First-principles data

1. Mg2Hg2OF6 (space group Pmmn): r2SCAN meta-GGA (remark: doubtful: it includes the strain energy of another functional's geometry) formation energy -2.52 eV per atom
2. CaF2-type nickel disilicide, (001) plane strained biaxially by +1.2%: DFT-LDA density of states within about 0.2 eV of the Fermi level 0.293 states/eV per atom, mean Fermi velocity 6.715 10⁵ m/s, energy relative to the unstrained cell 1.551 meV/atom, mean in-plane stress, positive in tension 1.785 GPa
3. GdIrIn4 (space group P2_1/m): PBE+U magnetic moment 0.00 μB per atom
4. PbS2O5 (space group P2_1/c): MACE-MPA-0 (machine-learned potential) (remark: doubtful: it relaxed to a cell whose proportions differ from the given one's by over 8%) volume 18.2 Å³ per atom
5. Ti4Al2CN (space group P-3m1), at 5 GPa: DFT (PBEsol) volume 12.9 Å³ per atom
6. Pb2SbNbTe6 (space group P-3m1): DFT (PBEsol) density of states within about 0.2 eV of the Fermi level 0.630 states/eV per atom
7. ordered As2Se1.5S1.5, isolated sheet, uniaxial strain of +2% parallel to the shortest primitive vector: DFT (PBEsol) (remark: doubtful: it relaxed to a cell whose proportions differ from the given one's by over 8%) ionization energy 5.42 eV
8. lithium orthoantimonate (space group I4/mmm), (001) plane strained biaxially by +0.8%: DFT (PBEsol) energy relative to the unstrained cell 1.025 meV/atom, mean in-plane stress, positive in tension 2.508 GPa
9. GeSSe, isolated sheet: DFT (PBE) lowest optical phonon at the zone centre (negative if imaginary) 69.69 cm⁻¹
10. ordered W0.5Mo0.5Se2 (space group Pmma), (100) plane strained biaxially by +2%, remaining dimensions unchanged: HSE06@PBE calculated smallest direct gap 1.600 eV; vs lab value: unstrained W0.5Mo0.5Se2 (alloy, P63/mmc): smallest direct gap = 1.6 eV (80 K, reflectance)
11. Ga2InN3 (space group I4/mmm): RPBE calculated smallest direct gap 1.208 eV
12. Cu4TiS4 (space group I-42m), -4.5% biaxial strain in the (001) plane: DFT-LDA energy relative to the unstrained cell 29.48 meV/atom, mean in-plane stress, positive in tension -6.678 GPa
13. CuAu-ordered Al0.5Ga0.5N: DFT-LDA calculated band gap 2.65 eV
14. CaLaNiO4 (space group Cmcm): PBE+U volume 12.7 Å³ per atom
15. SnGeSi4O12 (space group C2): DFT (PBE) calculated band gap 3.66 eV
16. NbW3S2Se6 (space group Cm), (001) plane strained biaxially by -0.8%: PBE+D3(BJ) calculated band gap 0.00 eV
17. ScNbNi2 (space group Pm), uniaxial [100] strain of -1.2%: PET-OMat-S (machine-learned potential) energy relative to the unstrained cell 0.115 meV/atom, uniaxial stress, positive in tension -0.335 GPa
18. In2B3As5 (space group Imm2): PET-OMAD-S (machine-learned potential) volume 18.4 Å³ per atom
19. HfSi3O8 (space group C2/m): DFT (PBEsol) volume 9.0 Å³ per atom
20. CsLaZr2O6 (space group Amm2): DFT (PBEsol) (remark: doubtful: it includes the strain energy of another functional's geometry) formation energy -3.35 eV per atom
21. HfTaNbC3 (space group P3m1), -3% uniaxial strain along [0001]: DFT (PBE) lattice constant a 3.231 Å, lattice constant c 7.613 Å, density 11.78 g/cm³, mean distance to the nearest neighbour 2.244 Å, shortest distance from C to its first shell of neighbours 2.221 Å, longest distance from C to its first shell of neighbours 2.296 Å
22. TaSSe (space group P3m1): r2SCAN+SOC density of states within about 0.2 eV of the Fermi level 0.488 states/eV per atom, mean Fermi velocity 5.408 10⁵ m/s
23. NiZnTi2O6 (space group R3), uniaxial [1-100] strain of -3%: PBE+U largest spin moment on one atom 1.782 μB
24. LiLaTi2O6 (space group I-42m): DFT (PBEsol) calculated band gap 2.11 eV